{"compound": "tin nitride (Sn3N4)", "space_group": "I41/amd, tetragonal", "measured": "Sn3N4 (γ, spinel, Fd-3m): band gap 1.55 eV", "method": "B3LYP", "computed widest DOS gap near the Fermi level EF [eV]": 2.053, "computed ε(lowest unoccupied) − ε(highest occupied) [eV]": 2.053}
{"compound": "Al2PSb", "space_group": "Ima2, orthorhombic", "method": "HSE06@PBE", "computed widest DOS gap near the Fermi level EF [eV]": 0.896, "computed ε(lowest unoccupied) − ε(highest occupied) [eV]": 0.896}
{"compound": "zinc germanium phosphide (ZnGeP2)", "space_group": "P-4m2, tetragonal", "measured": "ZnGeP2 (I-42d): band gap 2.2 eV", "method": "r2SCAN", "computed widest DOS gap near the Fermi level EF [eV]": 0.464, "computed ε(lowest unoccupied) − ε(highest occupied) [eV]": 0.464}
{"compound": "CaZnO2", "space_group": "P3m1, trigonal", "system": "V_O[0] (site 5 of 6), 36-atom cell", "method": "HSE06@PBE", "computed widest DOS gap near the Fermi level EF [eV]": 1.899, "computed ε(lowest unoccupied) − ε(highest occupied) [eV]": 1.633}
{"compound": "Mg2SnSiN4", "space_group": "I-4, tetragonal", "method": "HSE06", "computed widest DOS gap near the Fermi level EF [eV]": 3.433, "computed ε(lowest unoccupied) − ε(highest occupied) [eV]": 3.433}
{"compound": "InGa3Se4", "space_group": "P3m1, trigonal", "system": "Sb_Se (site 3 of 4), 1 in 16", "method": "PBE+D3(BJ)", "remark": "doubtful", "computed widest DOS gap near the Fermi level EF [eV]": 0.364}
{"compound": "SnSi4C5", "space_group": "I-4m2", "method": "PBE", "computed widest DOS gap near the Fermi level EF [eV]": 1.137, "computed ε(lowest unoccupied) − ε(highest occupied) [eV]": 1.137}
{"compound": "SnSi7", "space_group": "R3m", "system": "neutral H interstitial, 32-atom cell", "method": "rSCAN", "computed widest DOS gap near the Fermi level EF [eV]": 0.385, "computed ε(lowest unoccupied) − ε(highest occupied) [eV]": 0.000}
{"compound": "InSc3N4", "space_group": "Pmm2, orthorhombic", "method": "HSE06+D3(BJ)-ATM", "computed widest DOS gap near the Fermi level EF [eV]": 2.390, "computed ε(lowest unoccupied) − ε(highest occupied) [eV]": 2.390}
{"compound": "Mg3Zn2O5", "space_group": "R-3m, rhombohedral", "system": "V_Zn[0], 40-atom cell", "method": "r2SCAN+D3(BJ)-ATM", "computed widest DOS gap near the Fermi level EF [eV]": 3.305, "computed ε(lowest unoccupied) − ε(highest occupied) [eV]": 0.000}
{"compound": "KSn2Cl5", "space_group": "Fmmm", "method": "B3LYP", "computed widest DOS gap near the Fermi level EF [eV]": 4.353, "computed ε(lowest unoccupied) − ε(highest occupied) [eV]": 4.353}
{"compound": "Al3As2Sb", "space_group": "I-4m2, tetragonal", "system": "Sn_Sb, 1 in 5", "method": "PBE", "computed widest DOS gap near the Fermi level EF [eV]": 0.846, "computed ε(lowest unoccupied) − ε(highest occupied) [eV]": 0.000}
{"compound": "SnGe2SiO8", "space_group": "P2, monoclinic", "system": "V_O[0] (next to 1 Ge, 1 Si and 1 Sn), 24-atom cell", "method": "PBE+D3", "computed widest DOS gap near the Fermi level EF [eV]": 1.897, "computed ε(lowest unoccupied) − ε(highest occupied) [eV]": 1.897}
{"compound": "W2S3Se", "space_group": "P3m1, trigonal", "system": "V_Se[0], 24-atom cell", "method": "HSE06@PBE", "computed widest DOS gap near the Fermi level EF [eV]": 1.032, "computed ε(lowest unoccupied) − ε(highest occupied) [eV]": 1.032}
{"compound": "thortveitite-type cadmium pyroarsenate", "method": "r2SCAN+rVV10", "computed widest DOS gap near the Fermi level EF [eV]": 2.082, "computed ε(lowest unoccupied) − ε(highest occupied) [eV]": 2.082}
{"compound": "CdAl2S4", "space_group": "I41/amd", "system": "Si substituting for Al, 1 in 8", "measured": "undoped CdAl2S4 (I-4): band gap 3.82 eV (single crystal, 295 K, transmittance and reflectance)", "method": "rSCAN", "computed widest DOS gap near the Fermi level EF [eV]": 1.751, "computed ε(lowest unoccupied) − ε(highest occupied) [eV]": 0.000}
{"compound": "Al7P2As5", "space_group": "R3m", "system": "S substituting for As (site 4 of 5), 1 in 15", "method": "r2SCAN+rVV10", "remark": "doubtful", "computed widest DOS gap near the Fermi level EF [eV]": 1.518}
{"compound": "InGaN2", "space_group": "R3m, rhombohedral", "system": "Zn_In, 1 in 7", "measured": "In0.5Ga0.5N (alloy, wurtzite, P63mc): band gap 1.75 eV (film, 295 K, optical absorption)", "method": "LDA", "computed widest DOS gap near the Fermi level EF [eV]": 0.377, "computed ε(lowest unoccupied) − ε(highest occupied) [eV]": 0.000}
{"compound": "Ga4Al3As7", "space_group": "Cm", "method": "PBE", "computed widest DOS gap near the Fermi level EF [eV]": 0.794, "computed ε(lowest unoccupied) − ε(highest occupied) [eV]": 0.794}
{"compound": "Cs3CuO", "space_group": "P63/mmc, hexagonal", "method": "WC", "computed widest DOS gap near the Fermi level EF [eV]": 1.549, "computed ε(lowest unoccupied) − ε(highest occupied) [eV]": 1.549}
{"compound": "zinc thioaluminate (ZnAl2S4)", "space_group": "I-4, tetragonal", "system": "Ge_Al (site 1 of 2), 10% Ge", "measured": "undoped ZnAl2S4 (layered hexagonal): band gap 4.36 eV", "method": "HSE06@PBE", "computed widest DOS gap near the Fermi level EF [eV]": 2.175, "computed ε(lowest unoccupied) − ε(highest occupied) [eV]": 0.737, "net spin magnetization integrated over the cell [μ_B]": 0.999, "largest atomic spin magnetic moment [μ_B]": 0.147}
{"compound": "Al3GaN4", "space_group": "Pm-3m", "measured": "Al0.75Ga0.25N (alloy, wurtzite, P63mc): band gap 5.25 eV (film, 300 K, deep-UV photoluminescence)", "method": "HSE06@PBE", "computed widest DOS gap near the Fermi level EF [eV]": 3.177, "computed ε(lowest unoccupied) − ε(highest occupied) [eV]": 3.177}
{"compound": "Janus SnSSe", "space_group": "P3m1, trigonal", "system": "As_S, 1 in 9", "measured": "SnSSe (alloy, P-3m1): band gap 1.59 eV (nanostructure, diffuse reflectance)", "method": "r2SCAN+D3(BJ)", "computed widest DOS gap near the Fermi level EF [eV]": 0.455, "computed ε(lowest unoccupied) − ε(highest occupied) [eV]": 0.000}
{"compound": "SnPbSTe", "space_group": "R3m, rhombohedral", "method": "LDA", "computed widest DOS gap near the Fermi level EF [eV]": 0.284, "computed ε(lowest unoccupied) − ε(highest occupied) [eV]": 0.284}
{"compound": "scheelite-type hafnium germanate", "method": "RPBE", "computed widest DOS gap near the Fermi level EF [eV]": 4.141, "computed ε(lowest unoccupied) − ε(highest occupied) [eV]": 4.141}
{"compound": "AlBN2", "space_group": "P3m1, trigonal", "system": "under -1% of biaxial strain in the (0001) plane", "method": "r2SCAN", "computed widest DOS gap near the Fermi level EF [eV]": 4.609, "computed ε(lowest unoccupied) − ε(highest occupied) [eV]": 4.609}
{"compound": "Cs2PbO3", "space_group": "Cmcm, orthorhombic", "method": "HSE06@PBE", "computed widest DOS gap near the Fermi level EF [eV]": 3.080, "computed ε(lowest unoccupied) − ε(highest occupied) [eV]": 3.080}
{"compound": "Al2AsP", "space_group": "P-4m2", "system": "neutral Al-on-As antisite, 32-atom cell", "method": "HSE06", "computed widest DOS gap near the Fermi level EF [eV]": 0.626, "computed ε(lowest unoccupied) − ε(highest occupied) [eV]": 0.626, "net spin magnetization integrated over the cell [μ_B]": 1.99, "largest atomic spin magnetic moment [μ_B]": 0.174}
{"compound": "Ge3Si3N8", "space_group": "Imm2, orthorhombic", "system": "O_i[0], 28-atom cell", "method": "HSE06@PBE", "computed widest DOS gap near the Fermi level EF [eV]": 2.350, "computed ε(lowest unoccupied) − ε(highest occupied) [eV]": 2.350}
{"compound": "MgZnSi2N4", "space_group": "Pc, monoclinic", "method": "PBEsol0", "computed widest DOS gap near the Fermi level EF [eV]": 5.706, "computed ε(lowest unoccupied) − ε(highest occupied) [eV]": 5.706}
{"compound": "Ga8GeAs7", "space_group": "P-4m2, tetragonal", "system": "far pair", "method": "rSCAN", "computed widest DOS gap near the Fermi level EF [eV]": 0.767, "computed ε(lowest unoccupied) − ε(highest occupied) [eV]": 0.000}
{"compound": "bixbyite indium oxide", "system": "V_O[0], 40-atom cell", "measured": "undoped In2O3 (cubic, Ia-3): band gap 2.8 eV (direct)", "method": "HSE06@PBE", "computed widest DOS gap near the Fermi level EF [eV]": 1.520, "computed ε(lowest unoccupied) − ε(highest occupied) [eV]": 1.520}